Calculations on Fe$_{5}$N (Pbam) with DFT (r2SCAN) yield a volume of 11 Å³/atom.
With DFT (r2SCAN), we obtain for OsV$_{2}$O$_{6}$ (P$\bar{4}$2$_{1}$m) (NSP calculation) a volume of 10 Å³/atom.
With r²SCAN+U, we obtain for Sc2GaTiO5 (P2/c) a volume of 13 Å³/atom.
Calculations on AlNbO$_{4}$ (aluminum niobate) (P2/c) with DFT (r2SCAN) yield a volume of 10 Å³/atom.
With r²SCAN+U, we obtain for CsBaFe$_{3}$O$_{6}$ (P2$_{1}$) a volume of 19 Å³/atom.
With DFT (r2SCAN), we obtain for LiMn$_{2}$CuAs$_{2}$ (P$\bar{4}$m2) a volume of 17 Å³/atom.
Calculations on FeAl$_{4}$ (Pmmn) (NSP calculation) with DFT (r2SCAN) yield a volume of 15 Å³/atom.
Calculations on Al2SnAs2 (P3) with r²SCAN+rVV10 yield a volume of 25 Å³/atom.
Calculations on LiCrB$_{2}$O$_{4}$(OH)$_{2}$ (C2/c) with r²SCAN+U yield a volume of 7 Å³/atom.
With r²SCAN+rVV10, we obtain for Rb$_{3}$S$_{2}$F (R$\bar{3}$c) a volume of 28 Å³/atom.
With DFT (r2SCAN), we obtain for Y$_{2}$RuO$_{5}$ (C2/c) a volume of 15 Å³/atom.
Calculations on delta-aluminum oxyhydroxide (Pmn2$_{1}$) with DFT (r2SCAN) yield a volume of 7 Å³/atom. Experimentally, AlO(OH) (Pmn21) has a volume of 7.05 Å³/atom (diffraction).